First-principles data

Q: What does r2SCAN+rVV10 give for trigonal In4 Tb1 Te5 (P3m1, trigonal)?
A: The formation energy is -0.61 eV/atom.

Task: estimate the r²SCAN result for tetragonal Mn1 Na1 O2 (I41/a, tetragonal).
Answer: volume 10.5 Å³/atom
Experiment gives Mn1 Na1 O2 (C2/m) a volume of 10.70 Å³/atom (diffraction).

Task: estimate the r2SCAN+rVV10 result for trigonal Br1 Ir1 Te1 (P3m1, trigonal).
Answer: density 8.64 g/cm³, energy above competing phases 40 meV/atom and cohesive energy 4.16 eV/atom

Task: estimate the r²SCAN result for monoclinic Np2 O7 Tl2 (C2/m, monoclinic).
Answer: formation energy -2.45 eV/atom

Task: estimate the PBEsol, Reuss's bound at 300 K result for trigonal Ca2 Li10 O7 (P-3m1, trigonal).
Answer: Reuss bulk modulus at 300 K by PBEsol 82 GPa

Task: estimate the r²SCAN result for monoclinic Br4 Na1 Sc1 (P2/c, monoclinic).
Answer: volume 29.9 Å³/atom

Task: estimate the rev-vdW-DF2 result for rhombohedral Sb1 Se6 Si2 Y1 (R3, rhombohedral).
Answer: formation energy -0.73 eV/atom

Q: What does r²SCAN give for orthorhombic Gd2 Rh3 Si5 (Ibam, orthorhombic)?
A: The volume is 16.5 Å³/atom.